DFT results

[DFT-LDA] SiSn in P63mc, -1.5% biaxial strain in the (0001) plane, other dimensions held (remark: without LO-TO splitting): top optical phonon = 370 cm-1
[DFT (r2SCAN)] CdGaAlSSe3 in P1, +1% isotropic strain within the (001) plane (remark: without LO-TO splitting): top optical phonon = 414 cm-1
[MACE-MPA-0 (machine-learned potential)] BaMn2Sn2 in I4/mmm, +2.25% shear strain between [100] and [001] (remark: without LO-TO splitting): top optical phonon = 168 cm-1
[DFT (PBEsol)] Mn5Mo intermetallic in C2/m (remark: without LO-TO splitting): top optical phonon = 300 cm-1
[BEEF-vdW] rock salt GaTe (remark: without LO-TO splitting): top optical phonon = 59 cm-1; vs lab value: GaTe (C2/m): highest zone-centre phonon 284 cm⁻¹ (Raman scattering)
[hybrid DFT (HSE06)] MoB3 in R-3m (remark: without LO-TO splitting): top optical phonon = 984 cm-1
[hybrid DFT (HSE06)] anti-ReO3 Cu3N, +0.75% isotropic strain within the (001) plane (remark: without LO-TO splitting): top optical phonon = 675 cm-1; vs lab value: Cu3N (cubic anti-ReO3, Pm-3m): highest zone-centre phonon 629.1 cm⁻¹ (film, FTIR reflectivity and transmissivity)
[DFT (r2SCAN)] VCu intermetallic in P4/mmm, fixed VPt cell (remark: without LO-TO splitting): top optical phonon = 216 cm-1
[PET-OMAD-S (machine-learned potential)] Sn7S2Se2Te3 in C2/m (remark: without LO-TO splitting): top optical phonon = 178 cm-1
[HSE06+D3(BJ)] O1-NiO2 (remark: without LO-TO splitting): top optical phonon = 722 cm-1
[DFT (r2SCAN)] RuAg intermetallic in Pm-3m (remark: without LO-TO splitting): top optical phonon = 221 cm-1
[hybrid DFT (HSE06)] NbMoPd intermetallic in P4/nmm (remark: without LO-TO splitting): top optical phonon = 282 cm-1
[rVV10] SiBr4 in I-42m (remark: without LO-TO splitting): top optical phonon = 436 cm-1
[DFT (PBEsol)] Pb2CdS2Se in Cm, biaxially strained by +3% in the (001) plane, cell otherwise fixed (remark: without LO-TO splitting): top optical phonon = 244 cm-1
[DFT (r2SCAN)] L12 FePt3 in Pm-3m, -1.6% isotropic strain within the (001) plane (remark: not the ground state; without LO-TO splitting): top optical phonon = 197 cm-1
[PET-OMat-S (machine-learned potential)] zirconium gallium phosphide (Zr2GaP) in Cmcm (remark: without LO-TO splitting): top optical phonon = 390 cm-1
[DFT (PBEsol)] ZrIrAgIn intermetallic in F-43m, fixed ZrIrCuIn cell (remark: without LO-TO splitting): top optical phonon = 203 cm-1
[HISS] tantalum silicide (Ta2Si) in P-3m1, -2% isotropic strain within the (10-10) plane (remark: without LO-TO splitting): top optical phonon = 460 cm-1
[PET-MAD-S 1.6+D3(BJ) (machine-learned potential)] rubidium potassium oxide (RbKO2) in C2/c (remark: without LO-TO splitting): top optical phonon = 877 cm-1
[rVV10] PdSe2 in P21/c (remark: without LO-TO splitting): top optical phonon = 230 cm-1; vs lab value: PdSe2 (orthorhombic puckered pentagonal layered, Pbca): highest zone-centre phonon 271.5 cm⁻¹ (300 K, Raman)
[DFT (PBEsol)] Rb2H2Te in C2/c, +1.6% biaxial strain in the (100) plane (remark: without LO-TO splitting): top optical phonon = 4056 cm-1
[PET-OMAD-S (machine-learned potential)] Hf2CuAl intermetallic in Amm2 (remark: without LO-TO splitting): top optical phonon = 347 cm-1
[rVV10] indium tin sulfide (InSnS3) in P-31m, fixed InGeS3 cell (remark: without LO-TO splitting): top optical phonon = 346 cm-1
[DFT (PBEsol)] lithium oxide (LiO) in P42/mnm, P = 3 GPa (remark: without LO-TO splitting): top optical phonon = 885 cm-1; vs lab value: LiO (P63/mmc) at ambient pressure: highest zone-centre phonon 790 cm⁻¹ (powder, Raman)
[DFT (PBEsol)] Cd2SnSiSb4 in I-4 (remark: without LO-TO splitting): top optical phonon = 320 cm-1
[EAM (force field)] alpha-Ti in P63/mmc (remark: without LO-TO splitting): top optical phonon = 317 cm-1
[DFT (PBEsol)] Ga4P3As in R3m (remark: without LO-TO splitting): top optical phonon = 374 cm-1
[DFT (PBEsol)] pyrite-type RuS2 in Pa-3, P = 6 GPa (remark: without LO-TO splitting): top optical phonon = 456 cm-1
[SevenNet-l3i5+D3(BJ) (machine-learned potential)] 2H-WSe2 in P63/mmc, +4.5% shear strain between [1-100] and [11-20] (remark: without LO-TO splitting): top optical phonon = 310 cm-1; vs lab value: unstrained WSe2 (P63/mmc): highest zone-centre phonon 310 cm⁻¹ (resonant Raman scattering)
[DFT (PBEsol)] beryllium magnesium zinc telluride (BeMg2Zn2Te5) in R3m, +2.4% [1-100] uniaxial strain (remark: without LO-TO splitting): top optical phonon = 469 cm-1
[DFT (r2SCAN)] lithium gold bromide (Li2AuBr) in Fm-3m (remark: without LO-TO splitting): top optical phonon = 210 cm-1
[DFT-LDA] Pt3Al in Pm-3m, +0.8% biaxial strain in the (110) plane (remark: without LO-TO splitting): top optical phonon = 235 cm-1